DFT results

1. CdCu2GeSTe3 (Cm): HISS mean atomic volume 26.1 Å3/atom
2. TaTi2W5 (C2/m), +3% biaxial strain parallel to (001): r²SCAN lowest Γ-point phonon frequency excluding acoustic modes (imaginary reported as negative) 117.1 cm-1
3. GeV5 (Cmmm): HSE K0 208 GPa
4. AlK2LuO4 (P2/m): MACE-MPA-0+D3(BJ) (machine-learned potential) GH 60.22 GPa, Young's modulus E in the Hill approximation 151.8 GPa, Hill-averaged Poisson ratio 0.260, longitudinal sound velocity vl (polycrystalline) 5.883 km s⁻¹, transverse wave speed cT in a polycrystalline solid 3.349 km s⁻¹, θD from the mean sound velocity 467.7 K
5. AsCu2PPt2S4 (Cm), pressure: 8 GPa: r²SCAN mean atomic volume 16.1 Å3/atom
6. CaGa2N4Si (I-42m): LDA (VWN) calculated minimum direct energy gap 2.205 eV
7. Ag2Pd3PtS6 (P-3m1): PET-OMat-S (machine-learned potential) (remark: without LO-TO splitting) highest Γ-point phonon frequency 333 cm-1
8. AgCaGaMg (F-43m): MS0 calculated energy gap 0.00 eV
9. ruthenium, under uniaxial strain of +1.5% in the [11-20] direction: GGA-PBEsol mean atomic volume 13.4 Å3/atom [experiment: unstrained Ru (P63/mmc): volume 13.55 Å³/atom (diffraction)]
10. Be3S2Se2Zn (R3m), -1.5% biaxial strain parallel to (0001): TM mean atomic volume 16.4 Å3/atom
11. AuClCs2 (Cmcm): DFT-LDA θD from the mean sound velocity 125.4 K
12. B2 VRu (Pm-3m): r²SCAN a-axis lattice constant 2.986 angstrom, volumetric mass density 9.481 g cm⁻³, mean nearest-neighbour distance 2.586 angstrom [experiment: a = 2.99 Å (diffraction)]